Calculated properties

Experiment gives unstrained BaCu2S2 (I4/mmm) a thermal conductivity of 0.86 W/(m K) (polycrystal, 295 K, laser flash). We ran DFT (PBEsol) on BaCu2S2 (I4/mmm, no. 139) (+1% (001) biaxial strain) and found that its lowest optical phonon at the zone centre (negative if imaginary) is 75.08 cm⁻¹, its mean lattice thermal conductivity at 300 K is 1.612 W/(m K), its lattice thermal conductivity across the c axis at 300 K is 1.715 W/(m K), its lattice thermal conductivity along the c axis at 300 K is 1.407 W/(m K) and its mean lattice thermal conductivity at 300 K with a single isotope of each element is 1.616 W/(m K). We ran PET-MAD-S 1.6 (machine-learned potential) on MoVC2 (R3m, no. 160) and found that its lowest optical phonon at the zone centre (negative if imaginary) is 125.7 cm⁻¹. When TaAl3 (P4/mmm) is calculated with PET-OMAD-S (machine-learned potential) (remark: without LO-TO splitting), the top optical phonon is 324 cm⁻¹. Measurements on Ta (Im-3m) find a plasma energy of 6.2 eV. We ran DFT (PBEsol) on Ta (Im-3m) and found that its density of states within about 0.2 eV of the Fermi level is 1.305 states/eV per atom, its mean Fermi velocity is 6.122 10⁵ m/s, its Drude plasma energy (mean over directions) is 9.100 eV and its resistivity times mean free path, ρλ (mean over directions) is 4.132 10⁻¹⁶ Ω m². When CsCl-type AgCd is calculated with DFT (PBE), the elastic constant C44 is 45.96 GPa, the Drude plasma energy (mean over directions) is 9.028 eV, the resistivity times mean free path, ρλ (mean over directions) is 9.139 10⁻¹⁶ Ω m² and the Poisson's ratio (Hill average) is 0.401. Measurements on ZrH2 (I4/mmm) at ambient pressure find a volume of 9.09 Å³/atom (diffraction). When tetragonal zirconium(II) hydride (at a pressure of 8 GPa) is calculated with DFT (PBEsol), the volume is 8.5 Å³ per atom. When IrCu (P4/mmm, no. 123) is calculated with DFT (PBEsol), the lowest optical phonon at the zone centre (negative if imaginary) is 176.1 cm⁻¹. When NiAs-type ScTe (P63/mmc) is calculated with DFT (PBEsol), the resistivity from phonons at 300 K (in the basal plane) is 57.16 μΩ cm, the resistivity from phonons at 300 K (along c) is 36.68 μΩ cm, the electron-phonon coupling constant λ is 0.381 and the electrons' mean free path at 300 K is 3.996 nm. In experiments on Ag3In (Pm-3m), the volume is 17.79 Å³/atom (diffraction). We ran DFT (PBEsol) on alpha′-Ag3In and found that its volume is 17.7 Å³ per atom. We ran DFT (PBEsol) on CaBe2P2 (P-3m1, no. 164) (remark: without LO-TO splitting) and found that its top optical phonon is 522 cm⁻¹. We ran DFT (PBEsol) on AlBP2 (R3m) (-0.5% biaxial strain in the (11-20) plane) and found that its shear modulus (Hill average) is 72.50 GPa, its Young's modulus (Hill average) is 178.7 GPa, its energy relative to the unstrained cell is 0.753 meV/atom, its mean in-plane stress, positive in tension is -1.356 GPa and its Poisson's ratio (Hill average) is 0.233. When K3LiBr4 (Pm-3m) is calculated with DFT (PBEsol), the bulk modulus is 18 GPa.